We ran r2SCAN meta-GGA on BaMnON [P4/nmm] and found that its net magnetization is 0.00 μB per atom.
In experiments on FeMoO4 (C2/m), the formation enthalpy is -1060 kJ/mol (298 K, Kubaschewski's thermochemical tables). When alpha-FeMoO₄ is calculated with r2SCAN+U, the formation energy is -1.84 eV/atom.
Measurements on Li2CdSiS4 (Pmn21) find a band gap of 3.76 eV. Measurements on Li2CdSiS4 (orthorhombic, Pmn21) find a density of 2.88 g/cm³ (X-ray density). When Li₂CdSiS₄ [I-4] is calculated with HSE06 hybrid DFT, the theoretical minimum direct band gap is 4.48 eV, the mass density is 2.81 g/cm3 and the ΔE vs. competing phases is -22 meV per atom.
When LiFeVO₄ [Imma] is calculated with r2SCAN meta-GGA, the net magnetization is 0.57 μB per atom.
Experimentally, PbF2 (Fm-3m) has a volume of 17.38 Å³/atom (diffraction). We ran r2SCAN meta-GGA on PbF₂ [P-62m] and found that its mean atomic volume is 15.5 Å³/atom.
When Mg(HSO₄)F [Cc] is calculated with r2SCAN+rVV10, the formation energy is -2.08 eV/atom.
We ran r2SCAN meta-GGA on PtSe₂ [P-3m1] and found that its net magnetization is 0.00 μB per atom.
When CsAuAsSe₃ [C2/m] is calculated with r2SCAN+rVV10, the net magnetization is 0.00 μB per atom.
When Ag₃F₁₄ [I4/m] is calculated with DFT (PBE), the mass density is 3.28 g/cm3, the ΔE vs. competing phases is 68 meV per atom, the cohesive energy (E_coh) is 2.06 eV/atom and the Fermi-level density of states is 0.92 per eV per atom.
We ran r2SCANh on Li7N2Cl [Imm2] and found that its formation energy is -0.68 eV/atom.
We ran r2SCAN meta-GGA on Pa2Os2Sn [P4/mbm] and found that its mass density is 15.20 g/cm3, its cohesive energy (E_coh) is 6.89 eV/atom and its Fermi-level density of states is 0.76 per eV per atom.
We ran r2SCAN+U on LaMn₂AsF₄ [Pmmm] and found that its mean atomic volume is 21.3 Å³/atom.